formula & space group & case & theory & result & lab value \\
\hline
rhombohedral CaCdO2 & R-3m, no. 166 & - & DFT (LDA) & calculated lowest direct band-gap energy E_dir 2.313 eV & Cd0.5Ca0.5O (alloy, Fm-3m): optical gap = 2.83 eV \\
cubic LaAlF6 & Fm-3m, no. 225 & - & DFT-HSE06 & calculated bandgap energy 9.28 eV & - \\
orthorhombic Pd4ZnCuAl2 & Cmmm, no. 65 & - & TM & calculated bandgap energy 0.00 eV & - \\
cubic TaPtGa & F-43m, no. 216 & +1% uniaxial strain along [110] & DFT-r2SCAN & strain energy per atom 1.208 meV atom⁻¹; uniaxial stress (tension positive) 2.186 GPa & - \\